Crystal & Symmetry & Case & Method & Remark & Result & measured \\
\hline
tetragonal Pb$_{2}$SSe(100) & P4/nmm, no. 129 & slab thickness = 6.4 Å & PBEsol & - & electron affinity 4.0 eV & - \\
CsCl-type RuSi & - & - & PBEsol & doubtful & density of states within about 0.4 eV of the Fermi level 0.147 states/eV per atom & - \\
monoclinic HgZn$_{3}$S$_{4}$(010) & Cm, no. 8 & slab thickness = 7.9 Å & HSE06@PBE & - & electron affinity 3.9 eV & - \\
InGa2Al3N6 & P3m1 & neutral Ga-on-Al antisite (site 1 of 3), 36-atom cell, from the pure elements & SevenNet-0 (machine-learned potential) & - & formation energy 1.8 eV & - \\
rhombohedral YSc$_{3}$AlN$_{5}$ & R3m, no. 160 & - & PBEsol & - & calculated gap between filled and empty levels 0.050 eV & - \\
trigonal HgCdSTe(11$\bar{2}$0) & P3m1, no. 156 & slab thickness = 8.7 Å & WC & doubtful: it includes the strain energy of another functional's geometry & surface energy 0.2 J/m² & - \\
orthorhombic TiTaSi$_{4}$(010) & Amm2, no. 38 & slab thickness = 7.1 Å & PET-OMat-S (machine-learned potential) & - & surface energy 1.8 J/m² & - \\
tetragonal LaCuOSe & P4/nmm, no. 129 & - & r2SCAN & - & lattice constant a 4.055 Å; lattice constant c 8.815 Å & a = 4.067, c = 8.797 Å (powder, X-ray diffraction) \\
zinc-blende HfC & F-43m & (110) surface, 7.1 Å film & revTPSS & doubtful: it includes the strain energy of another functional's geometry & surface energy 2.1 J/m² & HfC (phase not stated): mean surface energy = 1.825 J/m² (1773 K, multiphase equilibrium) \\
PtSeTe & P-3m1 & (10-10) surface, 17.0 Å film & PBE & - & density of states within about 0.2 eV of the Fermi level 0.425 states/eV per atom & - \\
monoclinic ScInAl$_{2}$O$_{6}$ & Cm, no. 8 & - & MACE-MPA-0+D3(BJ) (machine-learned potential) & - & shear modulus (Hill average) 73.01 GPa; Young's modulus (Hill average) 189.7 GPa; highest zone-centre vibration of the computed cell 770.4 cm⁻¹; energy of mixing from InAlO3 and ScAlO3 in the C2/m structure 7.260 meV/atom; Poisson's ratio (Hill average) 0.299; longitudinal speed of sound in a polycrystal 7.592 km/s & - \\
orthorhombic Hf$_{3}$ZrO$_{8}$ & Pmm2, no. 25 & vanadium replacing hafnium (site 1 of 2), 1/6 substitution & PBE & - & largest spin moment on one atom 1.037 μB & - \\
SnGe3 & R3m & (11-20) surface, 6.3 Å film, hydrogen-capped & r2SCAN+rVV10 & - & electron affinity 3.4 eV & - \\
orthorhombic MgSiN2 & Pna21 & O substituting for N (site 1 of 2), 1 in 16 & PBEsol & - & lattice constant a 5.295 Å; lattice constant b 6.501 Å; lattice constant c 5.025 Å; mean distance from the doped site to its 2 nearest neighbours 1.809 Å; change in volume per atom 1.456 % & - \\
As$_{4}$SeS$_{5}$ & - & 2D form & PBEsol & doubtful: it includes the strain energy of another functional's geometry & energy of mixing from As2Se3 and As2S3 as such sheets -7.332 meV/atom & - \\
ferrite (Fe) & - & (111) facet, slab thickness = 5.7 Å & PBE & - & density of states within about 0.2 eV of the Fermi level 1.238 states/eV per atom; spin polarisation near the Fermi level -45.85 %; largest spin moment on one atom 2.851 μB & - \\